DFT results

When lonsdaleite germanium ((0001) biaxial strain, ε = +1.5%) is calculated with Tersoff (force field) (remark: without LO-TO splitting), the highest Γ-point phonon frequency is 325 cm-1. Experimentally, unstrained Ge (4-layer polytype, P63/mmc) has a highest zone-centre phonon of 299 cm⁻¹ (powder, Raman). We ran GFN1-xTB (tight binding) on 2H-aluminum phosphide (uniaxially strained by +3% along [11-20]) and found that its volume is 21.8 A^3/atom. When Fe7Co5Ni2 [P2/m] (biaxially strained by +2% in the (001) plane, cell otherwise fixed) is calculated with GGA-PBEsol, the density of electronic states g(E) within roughly 0.4 eV on either side of the Fermi level is 0.969 states/eV per atom, the spin polarisation in the vicinity of the Fermi level is -68.15 %, the maximum local spin moment is 2.750 μ_B and the avg. in-plane stress (+ = tension) is 8.694 GPa. We ran PET-OMAD-S (machine-learned potential) on zinc blende Si0.5Ge0.5 and found that its Voigt–Reuss–Hill shear modulus is 46.46 GPa, its Hill-averaged Young's modulus is 116.0 GPa, its relative total energy (P3m1 phase taken as zero) is -4.38 meV per atom, its isotropic Poisson ratio (VRH) is 0.248, its Vickers hardness predicted by an empirical model is 7.016 GPa and its longitudinal acoustic velocity (polycrystalline average) is 5.928 km s⁻¹. We ran PBE0@PBE on Sr4Te3Se [Pm-3m] and found that its calculated smallest direct gap is 3.197 eV. When Ti2Zr2MoC5 [R3m] is calculated with MACE-MPA-0 (machine-learned potential), the bulk modulus is 256 GPa. We ran GGA-PBEsol on hcp copper ((0001) biaxial strain, ε = +2%) and found that its density of electronic states g(E) within roughly 0.2 eV on either side of the Fermi level is 0.323 states/eV per atom, its average Fermi velocity is 9.921 10⁵ m/s and its avg. in-plane stress (+ = tension) is 5.421 GPa. We ran GGA-PBEsol on Ta2Ag [I4/mcm] (remark: doubtful: it includes the strain energy of another functional's geometry) and found that its formation energy from the elements is 0.49 eV atom⁻¹.